Simulation summary

[PBEsol] WZrS3Se, sheet, on the lattice of WMoS3Se: mean nearest-neighbour distance = 2.433 angstrom, thickness between the outermost atoms = 3.434 angstrom, mean bond length between the Zr site and its 6 nearest neighbours = 2.511 angstrom
[PBE] ordered WSe1.5S0.5, two-dimensional structure, under an in-plane biaxial strain of +2%: EA = 3.94 eV
[r2SCAN] LuCuSn [P6_3mc], ε_biax = +1.6% in the (10-10) plane: V/N = 20.9 Å³/atom
[r2SCAN+D3(BJ)] aluminum antimonide [F-43m], ε_biax = +2.4% in the (111) plane: calculated direct gap Eg,dir = 1.558 eV [experiment: unstrained AlSb (F-43m): smallest direct gap 2.3 eV]
[LDA] Al3NPAs [P3m1], ε_biax = -0.8% in the (0001) plane: V/N = 16.9 Å³/atom
[PBE] ordered W0.2Mo0.8As0.6P0.4 [Cm], ε_biax = -1% in the (010) plane: density of states within about 0.2 eV of the Fermi energy = 0.448 states/eV per atom, total energy per atom referenced to zero strain = 4.065 meV atom⁻¹, ⟨σ∥⟩ (tension positive) = -3.987 GPa
[AM05] hafnium germanate [Pmmn]: mh* (harmonic average over directions) = 1.676 m_0
[PBEsol] Tl2Te5 [I4/m]: density = 7.404 g cm⁻³, mean nearest-neighbour distance = 2.923 angstrom, unit-cell edge length a = 7.965 angstrom, c = 7.402 angstrom, mean bond length between the Tl site and its 4 nearest neighbours = 2.908 angstrom
[PBE] ordered AlP0.5As0.25Sb0.25 [Pmm2], at p = 1.5 GPa: effective mass of electrons = 0.28 m_0
[PET-OMat-S (machine-learned potential)] ordered AlAs0.5Sb0.5 [R3m], +1.5% (0001) biaxial strain, out-of-plane dimension fixed: total energy per atom referenced to zero strain = 4.967 meV atom⁻¹, ⟨σ∥⟩ (tension positive) = 1.904 GPa
[r2SCAN] ordered Ga0.75Al0.25Te0.125Se0.875 [P3m1], ε_biax = +1% in the (10-10) plane: calculated direct gap Eg,dir = 0.987 eV
[MACE-MPA-0 (machine-learned potential)] Nb6CN2 [P-3m1], -2% biaxial strain in the (0001) plane: V/N = 13.5 Å³/atom